| crystal | symmetry | case | functional | remark | result | experimental value |
|---|---|---|---|---|---|---|
| NaFeO2 | R-3m | +1.6% uniaxial strain along [0001], other dimensions held | LDA | - | average nearest-neighbor distance 2.013 angstrom; shortest Fe–neighbor distance in the first coordination shell 1.919 angstrom; largest Fe–ligand distance in the first coordination shell 1.919 angstrom | - |
| V2HfTa2C5 | Immm, #71 | biaxially strained by +1.6% in the (010) plane, cell otherwise fixed | r2SCAN | - | average in-plane stress (tensile positive) 11.02 GPa | - |
| Cs2ClBr | P4mm, #99 | - | PBE | - | G_VRH 6.92 GPa; E_VRH 17.73 GPa; c11 29.68 GPa; c12 5.29 GPa; c13 5.45 GPa | - |
| Pb2ZrTiO6 | I4/m | +0.8% biaxial strain in the (001) plane | PBEsol | - | energy difference ΔE with respect to the unstrained lattice 1.288 meV/atom; average in-plane stress (tensile positive) 2.255 GPa | - |
| InGaAlP3 | P3m1, #156 | initial space group P3m1, form 2 | GFN1-xTB (tight binding) | - | energy relative to the P3m1 (form 1) phase -14.21 meV/atom | - |
| B2AsSb | P3m1 | - | GW (G₀W₀@PBEsol) | - | calculated direct band gap 1.666 eV | - |
| NbW2Mo2 | Fmmm | +1% biaxial strain in the (100) plane | PBEsol | - | mean atomic volume 16.1 Å3/atom | - |
| Fe2CoNi | P4/mmm, #123 | biaxial ε_∥ = +2%, (001) plane | PBEsol | - | magnetic moment 1.93 μB per atom | - |
| TiRh2Al | P4/mmm, #123 | - | MACE-MPA-0 (machine-learned potential) | without LO-TO splitting | highest Γ-point phonon frequency 289 cm⁻¹ | - |
| SiO2 (silica) | P2_12_12_1, #19 | biaxial ε_∥ = -1.5%, (100) plane | PET-OMAD-S (machine-learned potential) | - | mean atomic volume 14.3 Å3/atom | unstrained SiO2 (P212121): volume 15.57 Å³/atom (diffraction) |
| Zn2SSe | P3m1, #156 | - | Stillinger-Weber (force field) | - | G_VRH 34.32 GPa; E_VRH 90.57 GPa; c11 122.3 GPa; c12 61.29 GPa; c13 59.56 GPa; c33 150.2 GPa | - |
| K2TaNbO6 | Fm-3m, #225 | - | PBE | - | mean atomic volume 13.0 Å3/atom | - |